First-principles data

compound & space group & case & theory & remark & result & measured \\
\hline
Y3NbO7 & Cmcm & - & HSE06 & doubtful: it includes the strain energy of another functional's geometry & formation energy -3.48 eV/atom & - \\
Ba2MgN6C6O6 & R-3 & - & SevenNet-l3i5 (machine-learned potential) & - & volume per atom 11.9 A^3/atom & volume 11.37 Å³/atom (153 K, diffraction) \\
ScAgMo2O8 & P-3m1 & - & r²SCAN+rVV10 & doubtful & electron band mass 1.47 m0 & - \\
gallium oxide & Pnma & - & HSE06+D3(BJ) & - & calculated minimum direct band gap 3.464 eV & Ga2O3 (β, C2/m): smallest direct gap 4.9 eV (ARPES) \\
BaBi2O6 & P-31m & - & MACE-MPA-0 (machine-learned potential) & - & lowest ω_opt(Γ) (< 0 if imaginary) 72.96 cm-1 & - \\
carbon disulfide & P6_3/mmc & under 1.5 GPa & r²SCAN+D3(BJ) & - & volume per atom 13.3 A^3/atom & - \\
In2Ga3As2Bi3 & Imm2 & -0.75% biaxial strain parallel to (001) & PBEsol & - & calculated VBM–CBM gap 0.00 eV & - \\
Cd3HgTe4 & Pmm2 & - & r2SCAN & - & electron band mass 0.06 m0 & - \\
NiAs-type BeTe & P63/mmc & at 20 GPa & r2SCAN & - & electronic density of states near the Fermi level (within about 0.2 eV) 0.145 states/eV per atom & - \\
Hf2VW3 & P4/mmm & - & MACE-MPA-0 (machine-learned potential) & - & formation energy 0.13 eV/atom & - \\
MgCu2TiSe4 & I-4 & constrained to the MgCu2TiS4 lattice & r2SCAN & - & calculated VBM–CBM gap 1.09 eV & - \\
Mn3Cu2Zn3 & Immm & - & SevenNet-l3i5 (machine-learned potential) & - & lowest ω_opt(Γ) (< 0 if imaginary) 109.0 cm-1 & - \\
Ga2Al3O8 & C2/m & -1.5% uniaxial strain along [100] & r2SCAN & - & largest Al–ligand distance in the first coordination shell 1.956 Å; average strain perpendicular to the loading direction 0.479 % & - \\
La12In3Al & P4/mmm & - & PBEsol & - & volume per atom 30.3 A^3/atom & - \\
CoNi2 & C2/m & - & PBEsol & - & formation energy -0.01 eV/atom & - \\
ZrTe5 & Cmcm & - & SCAN+rVV10 & - & volume per atom 33.6 A^3/atom & - \\
MgMnSe2 & P-4m2 & +1% biaxial strain in the (001) plane & LDA & - & net magnetization 1.25 μB/atom & - \\
MgHg2Hf3Ti3Ag3 & Cmm2 & +0.5% axial strain in the [010] direction & r2SCAN & - & unit cell dimension a 4.342 Å; unit-cell parameter b 13.15 Å; unit cell dimension c 8.050 Å; mass density 10.32 g/cm3; mean distance to the closest neighbouring atom 2.889 Å; minimum first-shell coordination distance d_min of Mg 2.824 Å & - \\
Zr3Pt2Se10 & C2/m & - & rev-vdW-DF2 & - & formation energy -0.94 eV/atom & - \\
orthorhombic zinc silicon nitride & - & +1.5% shear deformation between [001] and [100] & CHGNet 0.3.0 (machine-learned potential) & - & E(ε) − E(0) 0.499 meV per atom; σ_shear 1.001 GPa & - \\
Ru2NiPdSi2 & P4/mmm & - & PBEsol & - & formation energy -0.35 eV/atom & - \\
Na2HI & P4/mmm & - & SCAN & - & volume per atom 27.3 A^3/atom & - \\
PtNi & Pmmn & - & CHGNet 0.3.0 (machine-learned potential) & - & volume per atom 13.4 A^3/atom & - \\
ZrMoSi & Pnma & +1.5% biaxial strain parallel to (001) & PET-OMat-S (machine-learned potential) & - & E(ε) − E(0) 7.995 meV per atom; average in-plane stress (σxx + σyy)/2 (tensile > 0) 4.932 GPa & - \\